Mg₂TeCl₂ in C2/m; r2SCAN+D3(BJ); volume per atom: 23.8 Å³/atom
NiScSi₃ in Cmmm; r2SCAN+rVV10; volume per atom: 15.0 Å³/atom
W5Mo4 in C2/m; PBEsol; volume per atom: 15.5 Å³/atom
Ti₅ZrBSb₂ in Amm2; PET-OMat-S (machine-learned potential); volume per atom: 17.5 Å³/atom
Ti6Mo2AlCo3 in Cmmm; PBEsol; volume per atom: 14.0 Å³/atom
RuZnCd5 in Immm; r²SCAN; volume per atom: 19.7 Å³/atom
InAgPdHf in F4̄3m; r²SCAN; volume per atom: 18.2 Å³/atom
MoW₂Nb in Immm; MACE-MPA-0 (machine-learned potential); volume per atom: 16.5 Å³/atom
CrW₂ in Cmcm; PBEsol; volume per atom: 14.3 Å³/atom
ordered Cd₀.₂₅Zn₀.₇₅Se₀.₂₅Te₀.₇₅ in Cm; r²SCAN; volume per atom: 28.6 Å³/atom
HfLu₃N₄ in Cmmm; PET-OMat-S (machine-learned potential); volume per atom: 12.8 Å³/atom
Cu₂Pt₃ in P4/m; MEAM (force field); volume per atom: 13.9 Å³/atom
GaNa₃I₄ in I4/mmm; MACE-MPA-0 (machine-learned potential); volume per atom: 35.7 Å³/atom
Cr3FeCo8 in Cm; r²SCAN; volume per atom: 10.2 Å³/atom
zircon-type YAsO4 in I41/amd; PET-OMAD-S (machine-learned potential); volume per atom: 13.2 Å³/atom [observed: volume 12.40 Å³/atom (diffraction)]
Pd₂CoFeAsP in I2₁2₁2₁; HSE06; volume per atom: 12.9 Å³/atom
MgZn3W4O16 in C2; PET-OMAD-S (machine-learned potential); volume per atom: 10.9 Å³/atom
MnPdCoNi5 in Amm2; r²SCAN; volume per atom: 11.6 Å³/atom
BiScS₂ in C2/c; HSEsol; volume per atom: 23.9 Å³/atom
CdHg2Se3 in Cc; r²SCAN; volume per atom: 29.3 Å³/atom
CaRbCl₃ in P4/mbm; PET-MAD-S 1.6 (machine-learned potential); volume per atom: 30.3 Å³/atom
VCoSr₂O₆ in Fm3̄m; PET-OMat-S (machine-learned potential); volume per atom: 11.4 Å³/atom
Ga₅N₃As₂ in C2; PBEsol; volume per atom: 15.1 Å³/atom
AlCu₂Ca in P6₃/mmc; r2SCAN+D3(BJ)-ATM; volume per atom: 18.8 Å³/atom